[PET-OMAD-S (machine-learned potential)] Cs2TlBiF6 in Fm-3m (remark: without LO-TO splitting): top optical phonon = 455 cm-1
[GGA-PBEsol] Ta4Nb2N3 in C2/m: lattice constant a = 5.250 Å, lattice constant b = 9.132 Å, lattice constant c = 4.924 Å, density = 13.39 g/cm³, mean distance to the nearest neighbour = 2.137 Å, β of the conventional cell = 90.08 °
[GGA-PBEsol] RhIrO4 in Cmmm: density of states within about 0.2 eV of the Fermi level = 0.541 states/eV per atom
[SevenNet-l3i5 (machine-learned potential)] AuCuAl2O4 in P-6m2, hexagonal: elastic constant C44 = 31.76 GPa, Poisson's ratio (Hill average) = 0.330, longitudinal speed of sound in a polycrystal = 5.982 km/s, transverse speed of sound in a polycrystal = 3.016 km/s, elastic Debye temperature = 454.3 K
[GGA-PBEsol] Fe2CoPtB4 in Pm, monoclinic: volume = 8.4 Å³/atom
[GGA-PBEsol] Cu3Se2 in P4mm, tetragonal: volume = 16.2 Å³/atom; vs experiment: Cu3Se2 (P-421m): volume = 17.54 Å³/atom (diffraction)
[r²SCAN] L12 Ni3Pt in Pm-3m: net moment = 0.67 μB/atom; vs experiment: saturation moment per atom = 0.415 μB (Cu3Au type, 0 K, ordered state)
[DFT-LDA] monoclinic cobalt monogermanide in C2/m, monoclinic: shortest distance from Co to its first shell of neighbours = 2.324 Å, longest distance from Co to its first shell of neighbours = 2.641 Å
[HSE06@PBE] Y2SiWO8 in I-4, tetragonal, +0.5% strain applied along the [001] axis: theoretical smallest direct gap = 4.876 eV
[HSE] PbSrTi2O6 in P4/mmm, tetragonal, at 20 GPa: theoretical band gap = 2.53 eV; vs experiment: Pb0.5Sr0.5TiO3 (alloy): optical gap = 3.55 eV (film)
[HSE06@PBE] ordered Sn0.25Si0.75O2 in R3m, rhombohedral: theoretical band gap = 5.23 eV
[HSE06@PBE] GaSe, sheet: theoretical smallest direct gap = 3.118 eV
[PBE0] ordered In0.5Ga0.5Sb in P3m1, trigonal (remark: doubtful: the run may have ended in a false, metastable or unconverged electronic or spin state): theoretical band gap = 0.00 eV; vs experiment: In0.5Ga0.5Sb (alloy, F-43m): band gap = 0.43 eV
[PBE0@PBE] Y2CdS4 thiospinel, at 0.5 GPa: theoretical smallest direct gap = 2.828 eV
[PET-OMat-S (machine-learned potential)] Al6As2PSb3 in Cm: volume = 26.3 Å³/atom
[PET-OMAD-S (machine-learned potential)] CdZnSeTe in R3m, rhombohedral: volume = 28.0 Å³/atom
[r²SCAN] ScNbO4 (scandium orthoniobate) in Cmmm, orthorhombic, under +3.6% shear between [100] and [001]: mean distance to the nearest neighbour = 1.993 Å, shortest distance from Nb to its first shell of neighbours = 1.952 Å, longest distance from Nb to its first shell of neighbours = 2.021 Å
[GGA-PBEsol] Nb4MoCN4 in R3m, rhombohedral: density of states within about 0.2 eV of the Fermi level = 0.446 states/eV per atom
[GGA-PBE] SnGe2Si3N8 in Pm, monoclinic, -2% strain applied along the [001] axis: volume = 12.1 Å³/atom
[GGA-PBE] InGaAl2N4 in Pm, monoclinic, (001) biaxial strain, ε = -1%: volume = 12.0 Å³/atom
[MACE-MPA-0+D3(BJ) (machine-learned potential)] wurtzite gallium monoarsenide in P63mc, hexagonal, +1.5% strain applied along the [0001] axis (remark: without LO-TO splitting): top optical phonon = 254 cm-1; vs experiment: GaAs (P63mc): highest zone-centre phonon = 267 cm⁻¹ (nanostructure, Raman scattering at room temperature)
[PET-OMat-S (machine-learned potential)] Ti2Mo5CrN8 in P3m1, trigonal: shear modulus (Hill average) = 185.3 GPa, Young's modulus (Hill average) = 463.4 GPa, elastic constant C11 = 518.2 GPa, elastic constant C12 = 176.2 GPa, elastic constant C13 = 185.6 GPa, elastic constant C33 = 679.4 GPa
[GLLB-SC] TaNbO5 in P21/m, monoclinic, at 8 GPa: theoretical smallest direct gap = 4.924 eV
[PBE+D3(BJ)] CsI in Fm-3m, -1.5% biaxial strain in the (001) plane (remark: without LO-TO splitting): top optical phonon = 73 cm-1; vs experiment: unstrained CsI (Pm-3m): highest zone-centre phonon = 63.7 cm⁻¹ (give or take 1.7)